Computed values

According to hybrid DFT (HSE06), the (0001) facet of magnesium boronitride (space group P63/m) (8.9 Å thick layer) has a calculated smallest direct gap of 3.256 eV. According to HSE12, a nanosheet of nickel(IV) oxide (space group R-3m) (1-layer) has a calculated smallest direct gap of 3.667 eV and a directionally averaged hole effective mass (harmonic mean) of 1.576 mₑ. According to hybrid DFT (HSE06), the (010) surface of K2Li2ThS4 (space group C2/m) (6.2 Å film) has a calculated smallest direct gap of 2.296 eV. According to HSE12s, a nanosheet of Li2TeI6 (space group R-3) (1-layer) has a calculated smallest direct gap of 2.838 eV and a directionally averaged hole effective mass (harmonic mean) of 1.445 mₑ. At the DFT (LDA) level, the (010) facet of In3AsS3 (space group Cm) (8.1 Å thick layer) shows a calculated smallest direct gap of 1.339 eV. At the DFT-PBEsol level, the (110) facet of cadmium(II) fluoride (space group P42/mnm) (18.1 Å thick layer) shows a calculated smallest direct gap of 2.338 eV. Experimentally, bulk CdF2 (Fm-3m) has a smallest direct gap of 8.4 eV. According to MS1, the (001) facet of scheelite lutetium orthoniobate (5.4 Å thick layer) has a calculated smallest direct gap of 4.650 eV. At the HISS level, the (001) facet of pyrite lithium superoxide (9.6 Å thick layer) shows a calculated smallest direct gap of 2.284 eV. At the hybrid DFT (HSE06) level, a (010) film of InAuZrTe3 (about 8 Å thick (on the ordered crystal's own axes)) (remark: doubtful) shows a calculated smallest direct gap of 0.220 eV. According to BEEF-vdW, ordered Mg0.4Cd0.6S0.6Se0.4 (space group R3m) has a calculated smallest direct gap of 1.096 eV. According to HISS, the (100) facet of CdK2GeO4 (space group I-4) (14.7 Å thick layer) has a calculated smallest direct gap of 4.502 eV. According to HISS, the (10-11) surface of HfPt2O6 (space group P-31m) (12.5 Å film) has a calculated smallest direct gap of 2.612 eV. At the DFT (r2SCAN) level, the (001) facet of HfIn2O5 (space group Cmcm) (16.1 Å thick layer) shows a calculated smallest direct gap of 2.663 eV. At the GW (G₀W₀@r²SCAN) level, Rb2Te5 (space group C2/m) shows a calculated smallest direct gap of 1.514 eV. According to rVV10, SbSeCl (space group P63mc) has a calculated smallest direct gap of 0.783 eV. At the DFT (r2SCAN) level, the (010) facet of AuCsTe2Se (space group C2/c) (13.2 Å thick layer) shows a calculated smallest direct gap of 1.091 eV. According to r²SCAN+SOC, silver aluminum oxide (space group P63/mmc) has a calculated smallest direct gap of 3.019 eV. At the HSEsol level, Zr3SSe5 (space group P31m) shows a calculated smallest direct gap of 1.876 eV. According to DFT (r2SCAN), the (11-20) facet of GaIrBaO6 (space group P312) (10.4 Å thick layer) (remark: doubtful: the gap is so narrow that the bands may be crossed or inverted) has a calculated smallest direct gap of 0.151 eV. At the hybrid DFT (HSE06) level, the (100) surface of Ga4GeSb2Te (space group I-42m) (12.1 Å film) shows a calculated smallest direct gap of 0.882 eV. At the DFT-PBEsol level, the (100) surface of PbSn4S5 (space group I4) (18.3 Å film) shows a calculated smallest direct gap of 0.826 eV. According to DFT-PBEsol, the (110) facet of ordered YSc0.5In0.5N2 (space group Pmm2) (8.4 Å thick layer) has a calculated smallest direct gap of 0.161 eV. According to HISS+SOC, the (110) facet of wurtzite-derived Mg2SbN3 (space group Cmc21) (5.1 Å thick layer) has a calculated smallest direct gap of 2.478 eV. According to hybrid DFT (HSE06), the (100) surface of Cs2PbBrI3 (space group Immm) (8.8 Å film) has a calculated smallest direct gap of 2.595 eV. At the hybrid DFT (HSE06) level, Ag2GeS2Te (space group Imm2) shows a calculated smallest direct gap of 0.995 eV. At the hybrid DFT (HSE06) level, the (010) surface of MgBeCd2Te4 (space group Cm) (4.4 Å film) shows a calculated smallest direct gap of 3.213 eV. According to DFT (r2SCAN), a (100) thin film of TaMg2N3 (~10 Å slab cut parallel to {11-20} of the hexagonal parent structure, with Zn occupying the outermost Mg sites) has a calculated smallest direct gap of 3.128 eV. At the sX-LDA level, the (010) facet of SrH2PbO2Br2 (space group Cm) (4.0 Å thick layer) shows a calculated smallest direct gap of 3.947 eV. According to rVV10, the (110) facet of rocksalt strontium sulphide (8.4 Å thick layer) has a calculated smallest direct gap of 2.039 eV. Experiment gives bulk SrS (NaCl type, Fm-3m) a smallest direct gap of 4.83 eV (single crystal, 2 K, direct gap at X point). At the DFT (LDA) level, ordered HfS1.5Se0.5 (space group P21/m) shows a calculated smallest direct gap of 0.712 eV. At the HLE17 level, the (11-20) surface of LuAgTe2 (space group P-3m1) (10.6 Å film) (remark: doubtful: the run may have ended in a false, metastable or unconverged electronic or spin state) shows a calculated smallest direct gap of 1.736 eV. According to hybrid DFT (HSE06), the (0001) facet of Zn3Au3Ca (space group P63/m) (4.2 Å thick layer) (remark: doubtful) has a calculated smallest direct gap of 0.528 eV.